AgSrAs (P4/nmm)
functional: r2SCAN+rVV10
calculated min. direct gap: 0.16 eV

V2Ca2O7 (C2/m)
functional: DFT-HSE06
calculated min. direct gap: 4.94 eV
experimental value: V2Ca2O7 (P-1): band gap = 2.67 eV (powder, UV-visible absorption edge)

GeO (Pca21)
functional: DFT-HSE06
calculated min. direct gap: 2.74 eV

GaInSeS2 (Cmc21)
functional: HSE06+D3
calculated min. direct gap: 2.15 eV
calculated density: 4.84 g/cm³
energy relative to competing phases: 15 meV/atom